{"formula": "NiRhMnGe", "sg": "F4̄3m", "case": "on the lattice of MnRhNiSn", "xc": "GGA-PBEsol", "magnetic moment [μB/atom]": 1.09}
{"formula": "WTaSi₂", "sg": "P4/mmm", "xc": "GGA-PBE", "calculated band gap [eV]": 0.00}
{"formula": "Cu₂SiO₄", "sg": "I4₁/amd", "xc": "GGA-PBE", "magnetic moment [μB/atom]": 0.27}
{"formula": "TiHf", "sg": "Pmm2", "case": "-1% uniaxial strain along [100]", "xc": "GGA-PBEsol", "volume [Å³/atom]": 19.0}
{"formula": "CaBrCl", "sg": "P2/m", "case": "-1.2% biaxial strain in the (001) plane", "xc": "GGA-PBEsol", "longest distance from Br to its first shell of neighbours [Å]": 2.889, "strain normal to the (001) plane [%]": 1.034}
{"formula": "chalcopyrite SnZnAs₂", "sg": "I4̄2d", "case": "at 1.5 GPa", "xc": "r2SCANh", "calculated band gap [eV]": 0.72, "lab value": "SnZnAs2 (I-42d) at ambient pressure: band gap = 0.73 eV"}
{"formula": "ZnIn2Te4", "sg": "I-4", "case": "at 3 GPa", "xc": "PET-OMat-S (machine-learned potential)", "remark": "without LO-TO splitting", "highest zone-center phonon [cm-1]": 189, "lab value": "ZnIn2Te4 (I-4) at ambient pressure: highest zone-centre phonon = 171 cm⁻¹ (far-infrared reflectivity)"}
{"formula": "D022-Ga₃Ti", "xc": "GGA-PBEsol", "volume [Å³/atom]": 15.4, "lab value": "volume = 15.75 Å³/atom (diffraction)"}
{"formula": "GeSi₅C₆", "sg": "P31m", "case": "on the lattice of SnSi5C6", "xc": "GGA-PBEsol", "mean distance to the nearest neighbour [Å]": 1.923, "mean distance from the Ge site to its 4 nearest neighbours [Å]": 2.003}
{"formula": "rocksalt TiN", "case": "+2% biaxial strain in the (001) plane", "xc": "rSCAN", "volume [Å³/atom]": 9.8, "lab value": "unstrained TiN (Fm-3m): volume = 9.51 Å³/atom (diffraction)"}
{"formula": "Ga3AlAs4", "sg": "Cm", "xc": "GGA-PBE", "hole mass (harmonic mean over directions) [m_e]": 0.126}
{"formula": "GeY₂S₄", "sg": "I4̄m2", "case": "+2.25% uniaxial strain along [001], other dimensions held", "xc": "HSE06@PBE", "calculated smallest direct gap [eV]": 2.029}
{"formula": "InS", "case": "sheet", "xc": "HSE", "ionization potential [eV]": 6.93}
{"formula": "Ge₂C₃", "sg": "R3m", "xc": "DFT-LDA", "remark": "doubtful: it includes the strain energy of another functional's geometry", "formation energy [eV/atom]": 0.78}
{"formula": "FeMnSSe", "case": "nanosheet, -1.2% uniaxial strain in its plane, at right angles to a shortest lattice vector", "xc": "GGA-PBEsol", "remark": "doubtful", "density of states within about 0.2 eV of the Fermi level [states/eV per atom]": 0.534, "spin polarisation near the Fermi level [%]": -23.17, "largest spin moment on one atom [μB]": 2.223, "energy relative to the unstrained cell [meV/atom]": 0.335, "uniaxial stress, positive in tension [N/m]": -0.320}
{"formula": "Ru₃NbO₈", "sg": "Cmmm", "case": "-2% biaxial strain in the (100) plane", "xc": "GGA-PBE", "volume [Å³/atom]": 10.7}
{"formula": "InZnScO₄", "sg": "R3m", "xc": "GGA-PBEsol", "electron effective mass [m_e]": 0.31}
{"formula": "HF", "sg": "Cmc2₁", "xc": "HSE06@PBE", "calculated smallest direct gap [eV]": 10.27}
{"formula": "Ba₃O₂Se", "sg": "P3̄m1", "xc": "SevenNet-0 (machine-learned potential)", "remark": "without LO-TO splitting", "highest zone-center phonon [cm-1]": 308}
{"formula": "Cr₂ZnS₄", "sg": "Fd3̄m", "case": "on the lattice of CdCr2S4", "xc": "r²SCAN", "mean distance to the nearest neighbour [Å]": 2.432, "mean distance from the Zn site to its 4 nearest neighbours [Å]": 2.418}
{"formula": "AlGaInP₃", "sg": "P3m1", "case": "+4.5% shear strain between [0001] and [11-20]", "xc": "GGA-PBE", "energy relative to the unstrained cell [meV/atom]": 5.155, "shear stress [GPa]": 1.621}
{"formula": "thortveitite (Sc₂Si₂O₇)", "xc": "GGA-PBE", "calculated smallest direct gap [eV]": 4.543}
{"formula": "Sn₂S₂SeTe", "sg": "P3m1", "case": "-2% biaxial strain in the (0001) plane", "xc": "PBE+D3(BJ)", "lattice constant a [Å]": 3.723, "lattice constant c [Å]": 12.27, "density [g/cm³]": 5.727, "mean distance to the nearest neighbour [Å]": 2.674, "shortest distance from S to its first shell of neighbours [Å]": 2.597, "longest distance from S to its first shell of neighbours [Å]": 2.601}
{"formula": "AlMoWTa", "sg": "F4̄3m", "xc": "r²SCAN", "density of states within about 0.2 eV of the Fermi level [states/eV per atom]": 1.030, "mean Fermi velocity [10⁵ m/s]": 3.570}
{"formula": "Ni₂PtRuSi₄", "sg": "Pm", "case": "+1.5% uniaxial strain along [100]", "xc": "GGA-PBE", "lattice constant a [Å]": 5.604, "lattice constant b [Å]": 3.162, "lattice constant c [Å]": 6.082, "density [g/cm³]": 8.102, "mean distance to the nearest neighbour [Å]": 2.358, "shortest distance from Pt to its first shell of neighbours [Å]": 2.393}
{"formula": "MnO2", "sg": "P42nm", "xc": "GGA-PBE", "calculated band gap [eV]": 0.49, "lab value": "MnO2 (β): band gap = 0.26 eV (thermal gap from intrinsic conduction, intrinsic conductivity vs temperature)"}
{"formula": "HfTa2NbN4", "sg": "Cmmm", "case": "at 6 GPa", "xc": "GGA-PBE", "longest distance from Nb to its first shell of neighbours [Å]": 2.226, "change in volume [%]": -1.856}
{"formula": "SiWO5", "sg": "Pm", "xc": "HSE06@PBE", "calculated band gap [eV]": 4.31}
{"formula": "hcp Co", "case": "+3.6% biaxial strain in the (0001) plane, other dimensions held", "xc": "DFT-LDA", "remark": "doubtful", "mean Fermi velocity [10⁵ m/s]": 3.253}
{"formula": "CaCu5-type Co₅La", "case": "+1% biaxial strain in the (0001) plane", "xc": "GGA-PBEsol", "density of states within about 0.2 eV of the Fermi level [states/eV per atom]": 1.588, "spin polarisation near the Fermi level [%]": -81.01, "largest spin moment on one atom [μB]": 1.562, "energy relative to the unstrained cell [meV/atom]": 1.868, "mean in-plane stress, positive in tension [GPa]": 1.696, "lab value": "unstrained Co5La (P6/mmm): ordered moment = 1.76 μB (for Co, 293 K, time-of-flight neutron powder diffraction)"}
{"formula": "delta-MgB₂H₈", "case": "-1% biaxial strain in the (100) plane", "xc": "HSE06@PBE", "calculated smallest direct gap [eV]": 6.585}
{"formula": "Mo₂WAl", "sg": "P2/m", "case": "+0.8% biaxial strain in the (100) plane", "xc": "PET-OMat-S (machine-learned potential)", "energy relative to the unstrained cell [meV/atom]": 2.455, "mean in-plane stress, positive in tension [GPa]": 3.070}